Simulation summary

With r²SCAN+D3(BJ)-ATM, we obtain for anticotunnite dilithium oxide (+1.2% biaxial strain in the (001) plane) a lowest zone-centre optic mode frequency (negative when imaginary) of 166.2 cm⁻¹, an orientationally averaged electronic relative permittivity ε_r,∞ of 2.866 and a direction-averaged n(0) of 1.693. When unstrained Li2O (Fm-3m) is measured, the electronic permittivity is 2.68 (infrared reflectivity). When unstrained Li2O (cubic, Fm-3m) is measured, the refractive index is 1.644 (at 589 nm, 298 K).
Calculations on wurtzite beryllium telluride (at 1 GPa) with HSE06 yield a lowest zone-centre optic mode frequency (negative when imaginary) of 70.17 cm⁻¹.
With PBEsol, we obtain for ZrNb₂Mo₃ (space group P4/mmm) a lowest zone-centre optic mode frequency (negative when imaginary) of 67.14 cm⁻¹, an ab-plane electron-phonon resistivity at 300 K of 9.155 μΩ cm, a phonon-limited resistivity along the c axis at 300 K of 12.74 μΩ cm, an electron-phonon coupling parameter of 0.514 and an electron mean free path (EMFP) at 300 K of 6.917 nm.
Calculations on stannite Cu2HgGeS4 (space group I-42m) (-0.5% biaxial strain in the (110) plane) with PET-OMAD-S (machine-learned potential) yield a lowest zone-centre optic mode frequency (negative when imaginary) of 40.44 cm⁻¹.
With HSE06, we obtain for Ba₂Ag₂SeTeF₂ (space group P4mm) (-1.5% biaxial strain in the (100) plane) a lowest zone-centre optic mode frequency (negative when imaginary) of 47.85 cm⁻¹.
With CHGNet 0.3.0 (machine-learned potential), we obtain for K2PdSe2 (space group Immm) a lowest zone-centre optic mode frequency (negative when imaginary) of 35.73 cm⁻¹.
With rVV10, we obtain for WHfSe3Te (space group P3m1) a lowest zone-centre optic mode frequency (negative when imaginary) of 11.63 cm⁻¹.
With PBEsol, we obtain for GaGeSb₂ (space group R-3m) a lowest zone-centre optic mode frequency (negative when imaginary) of 86.91 cm⁻¹.
Calculations on Mn₄STe₃ (space group R3m) with PET-OMat-S (machine-learned potential) (remark: not the ground state) yield a lowest zone-centre optic mode frequency (negative when imaginary) of 21.39 cm⁻¹.
Calculations on Hf₃WO₈ (space group Immm) with SevenNet-l3i5 (machine-learned potential) yield a lowest zone-centre optic mode frequency (negative when imaginary) of 63.79 cm⁻¹.
With PBEsol, we obtain for BeHg₂Zn₂S₅ (space group R3m) a lowest zone-centre optic mode frequency (negative when imaginary) of 22.84 cm⁻¹.
With PET-MAD-S 1.6 (machine-learned potential), we obtain for SnGe8Pb3 (space group Pmm2) a lowest zone-centre optic mode frequency (negative when imaginary) of 15.15 cm⁻¹.
With MACE-MPA-0+D3(BJ) (machine-learned potential), we obtain for cubic monocalcium silicate perovskite (space group Pm-3m) (+1% uniaxial strain along [001]) a lowest zone-centre optic mode frequency (negative when imaginary) of 228.8 cm⁻¹.
Calculations on VRh (space group Cmmm) with SevenNet-0 (machine-learned potential) yield a lowest zone-centre optic mode frequency (negative when imaginary) of 61.64 cm⁻¹.
With r²SCAN, we obtain for Na₂CsNbO₄ (space group I-42m) (on the lattice of Na2TlNbO4) a lowest zone-centre optic mode frequency (negative when imaginary) of 90.82 cm⁻¹, an orientationally averaged electronic relative permittivity ε_r,∞ of 2.956, a direction-averaged n(0) of 1.719 and an optical birefringence (extraordinary minus ordinary) of 0.023.
Calculations on BaLa₂SnO₆ (space group R3) (+1.5% uniaxial strain along [0001]) with PBEsol yield a lowest zone-centre optic mode frequency (negative when imaginary) of 78.06 cm⁻¹, an orientationally averaged electronic relative permittivity ε_r,∞ of 4.385, a direction-averaged n(0) of 2.094 and an optical birefringence (extraordinary minus ordinary) of -0.069.
Calculations on Cu₃Ni₃Sn₂ (space group Fmmm) (-3% biaxial strain in the (100) plane) with PET-OMat-S (machine-learned potential) yield a lowest zone-centre optic mode frequency (negative when imaginary) of 73.84 cm⁻¹.
Calculations on Si3Sb4 (space group P63/m) with PET-OMat-S (machine-learned potential) yield a lowest zone-centre optic mode frequency (negative when imaginary) of -55.35 cm⁻¹.
With PBEsol, we obtain for Ga₅AlAs₄Sb₂ (space group Pmm2) (on the lattice of Ga5AlP4Sb2) a lowest zone-centre optic mode frequency (negative when imaginary) of 42.84 cm⁻¹.
With PBEsol, we obtain for Rb₂TeO₃ (rubidium tellurite) (space group P321) (+1.5% biaxial strain in the (0001) plane, other dimensions held) a lowest zone-centre optic mode frequency (negative when imaginary) of 53.91 cm⁻¹.
With PBEsol, we obtain for RbTaF₆ (rubidium hexafluorotantalate(V)) (space group Fm-3m) (+3% uniaxial strain along [111], other dimensions held) a lowest zone-centre optic mode frequency (negative when imaginary) of 30.16 cm⁻¹, an orientationally averaged electronic relative permittivity ε_r,∞ of 1.687, a direction-averaged n(0) of 1.299 and an optical birefringence (extraordinary minus ordinary) of 0.002.
With r²SCAN+rVV10, we obtain for TlNbOBr₄ (space group C2) (at 2 GPa) a lowest zone-centre optic mode frequency (negative when imaginary) of 34.70 cm⁻¹.
With HSE06, we obtain for HfZn₂Ge (space group P4/mmm) a lowest zone-centre optic mode frequency (negative when imaginary) of 113.2 cm⁻¹.
With PET-MAD-S 1.6 (machine-learned potential), we obtain for 9R-BaRuO3 (space group R-3m) a lowest zone-centre optic mode frequency (negative when imaginary) of 51.85 cm⁻¹.
With r²SCAN, we obtain for V₃MoSi₂ (space group Cmmm) (on the lattice of Ti3MoSi2) a lowest zone-centre optic mode frequency (negative when imaginary) of 143.6 cm⁻¹.
With PBEsol, we obtain for Ac₃O₄Br (space group P4/mmm) a lowest zone-centre optic mode frequency (negative when imaginary) of 34.47 cm⁻¹, an orientationally averaged electronic relative permittivity ε_r,∞ of 4.392, a direction-averaged n(0) of 2.096 and an optical birefringence (extraordinary minus ordinary) of -0.112.
With PBEsol, we obtain for In7Sn2 (space group P-31m) (+0.8% biaxial strain in the (11-20) plane) a lowest zone-centre optic mode frequency (negative when imaginary) of 30.77 cm⁻¹.
With LDA, we obtain for H₂SeCl (space group P1) (remark: doubtful) a lowest zone-centre optic mode frequency (negative when imaginary) of 47.59 cm⁻¹.
Calculations on MgZn₅O₆ (space group P-3m1) with PBEsol yield a lowest zone-centre optic mode frequency (negative when imaginary) of 65.86 cm⁻¹.
Calculations on Al2Te2BrI (space group Cm) with HSE06+D3 yield a lowest zone-centre optic mode frequency (negative when imaginary) of 29.18 cm⁻¹.
Calculations on NaCl-type gallium monotelluride (+6.75% shear strain between [001] and [110]) with HISS yield a lowest zone-centre optic mode frequency (negative when imaginary) of 35.08 cm⁻¹.
Calculations on HfSnSi2CGe3 (space group Cm) with PBEsol yield a lowest zone-centre optic mode frequency (negative when imaginary) of 56.88 cm⁻¹.